When U2Cr2C3 (space group C2/m) is calculated with r2SCAN meta-GGA (remark: the magnetic order is undecided), the maximum on-site magnetic moment is 0.46 μB, the saturation magnetisation μ_0M_s is 0.00 T, the abs(P(E_F)) is 0.00 % and the energy gain of the FM state over the most stable alternative spin configuration is -3 meV per magnetic atom.

When rhombohedral FeSrBa4Sb2O12 (space group #166) is calculated with r2SCAN+U, the maximum on-site magnetic moment is 4.04 μB, the saturation magnetisation μ_0M_s is 0.24 T, the abs(P(E_F)) is 98 % and the energy gain of the FM state over the most stable alternative spin configuration is 4.9 meV per magnetic atom.

We ran r2SCAN meta-GGA on tetragonal MnMgGe (space group #129) and found that its maximum on-site magnetic moment is 3.58 μB, its saturation magnetisation μ_0M_s is 0.00 T, its abs(P(E_F)) is 0.00 % and its energy gain of the FM state over the most stable alternative spin configuration is -150 meV per magnetic atom. Measurements on MnMgGe (P4/nmm) find an ordered moment of 2.9 μB (powder, for Mn, 2 K, neutron diffraction).

When cubic perovskite strontium manganite is calculated with r2SCAN+U, the maximum on-site magnetic moment is 2.51 μB, the saturation magnetisation μ_0M_s is 0.00 T and the energy gain of the FM state over the most stable alternative spin configuration is -75 meV per magnetic atom. In experiments on it, the ordered moment is 2.6 μB (cubic perovskite, for Mn).

When orthorhombic MnSr2Te6 (space group #38) is calculated with r2SCAN+rVV10, the maximum on-site magnetic moment is 4.27 μB, the saturation magnetisation μ_0M_s is 0.00 T, the abs(P(E_F)) is 0.00 % and the energy gain of the FM state over the most stable alternative spin configuration is -65 meV per magnetic atom.

We ran r2SCAN meta-GGA on cubic Ni4MnHo3Sb4 (space group #215) (remark: 4f moments left out) and found that its maximum on-site magnetic moment is 4.14 μB, its saturation magnetisation μ_0M_s is 0.20 T, its abs(P(E_F)) is 61 % and its energy gain of the FM state over the most stable alternative spin configuration is 35 meV per magnetic atom.

When Mg3VSe4 (space group Pm-3m) is calculated with r2SCAN+rVV10, the maximum on-site magnetic moment is 2.59 μB, the saturation magnetisation μ_0M_s is 0.00 T and the energy gain of the FM state over the most stable alternative spin configuration is -61 meV per magnetic atom.

We ran revTPSS on tetragonal Al2Mn2Ca (space group #139) and found that its maximum on-site magnetic moment is 3.16 μB, its saturation magnetisation μ_0M_s is 0.00 T, its abs(P(E_F)) is 0.00 % and its energy gain of the FM state over the most stable alternative spin configuration is -44 meV per magnetic atom.